DFT results

According to HSE, GeSi$_7$ (Pmn2$_1$) has a theoretical largest energy gap near the Fermi level of 1.108 eV and a theoretical energy separation between the highest filled and lowest empty states of 1.108 eV. According to GGA-PBEsol, InGaZnO4 (R3m) has a theoretical largest energy gap near the Fermi level of 1.173 eV and a theoretical energy separation between the highest filled and lowest empty states of 1.173 eV. Experiment gives InGaZnO4 (phase not stated) a band gap of 3.4 eV. According to HSE, germanium replacing silicon (GeSi) (site 2 of 2) in LuSi$_2$NbO$_8$ (I$\bar{4}$) (sublattice concentration 1/8) has a theoretical largest energy gap near the Fermi level of 4.213 eV and a theoretical energy separation between the highest filled and lowest empty states of 4.213 eV. At the HSE level, a neutral O interstitial in Ga2MnWO8 (Cmmm) (24-atom cell) shows a theoretical largest energy gap near the Fermi level of 2.322 eV, a theoretical energy separation between the highest filled and lowest empty states of 2.322 eV, a M$_{tot}$ per cell of 6 μB and a largest local magnetic moment (spin contribution) of 2.909 μB. At the HSE level, ruthenium replacing beryllium (RuBe) in zinc-blende beryllium monosulfide (sublattice concentration 1/27) (remark: doubtful) shows a theoretical largest energy gap near the Fermi level of 0.522 eV. As measured, undoped BeS (F-43m) has a band gap of 5.5 eV. At the HSE level, a neutral vacancy on the oxygen sublattice (VO) (site 1 of 4) in Al$_2$TaNbO$_8$ (C2) (24-atom simulation cell) shows a theoretical largest energy gap near the Fermi level of 2.432 eV and a theoretical energy separation between the highest filled and lowest empty states of 1.921 eV. At the RS-DDH level, a neutral vacancy on the aluminum sublattice (VAl) in GaAlN$_2$ (P4/nmm) (32-atom simulation cell) shows a theoretical largest energy gap near the Fermi level of 1.833 eV, a theoretical energy separation between the highest filled and lowest empty states of 0.000 eV, a M$_{tot}$ per cell of 3 μB and a largest local magnetic moment (spin contribution) of 0.539 μB. According to r²SCAN, a neutral O vacancy (6-fold site) in BaMgLa2O5 (Immm) (45-atom cell) has a theoretical largest energy gap near the Fermi level of 2.686 eV and a theoretical energy separation between the highest filled and lowest empty states of 0.166 eV. According to HSE, a V_Sr⁰ center in O6RuScSr2 (R-3, rhombohedral) (30-atom supercell) (remark: not the ground state) has a theoretical largest energy gap near the Fermi level of 0.504 eV, a theoretical energy separation between the highest filled and lowest empty states of 0.000 eV, a M$_{tot}$ per cell of 7 μB and a largest local magnetic moment (spin contribution) of 1.786 μB. At the GGA-PBEsol level, a neutral chlorine-on-nitrogen antisite (ClN) in calcium nitride chloride (P6$_3$/mmc) (32-atom simulation cell) shows a theoretical largest energy gap near the Fermi level of 2.006 eV and a theoretical energy separation between the highest filled and lowest empty states of 0.000 eV. At the HSE level, a neutral vacancy on the selenium sublattice (VSe) (next to 1 Hg and 3 Zn) in HgZnSe$_2$ (Pmn2$_1$) (32-atom simulation cell) shows a theoretical largest energy gap near the Fermi level of 1.323 eV and a theoretical energy separation between the highest filled and lowest empty states of 1.323 eV. At the DD-r2SCANH level, As substituting for Zn (site 1 of 2) in Zn3Ta2O8 (C2/c) (1 in 6) (remark: doubtful) shows a theoretical largest energy gap near the Fermi level of 2.464 eV. Experiment gives undoped Zn3Ta2O8 (C2/c) a band gap of 4.5 eV (powder, UV-Vis diffuse reflectance). According to HSE, 3C-carborundum has a theoretical largest energy gap near the Fermi level of 2.255 eV and a theoretical energy separation between the highest filled and lowest empty states of 2.255 eV. Experiment gives it a band gap of 2.2 eV (β (cubic, diamond-type)). At the AM05 level, a neutral vacancy on the barium sublattice (VBa) in BaSrAgSb (F$\bar{4}$3m) (32-atom simulation cell) shows a theoretical largest energy gap near the Fermi level of 0.245 eV and a theoretical energy separation between the highest filled and lowest empty states of 0.000 eV. According to HISS, pyrite-type GeN$_2$ has a theoretical largest energy gap near the Fermi level of 4.622 eV and a theoretical energy separation between the highest filled and lowest empty states of 4.622 eV. According to LDA+U, elpasolite Cs$_2$NaUCl$_6$ has a theoretical largest energy gap near the Fermi level of 2.624 eV and a theoretical energy separation between the highest filled and lowest empty states of 2.624 eV.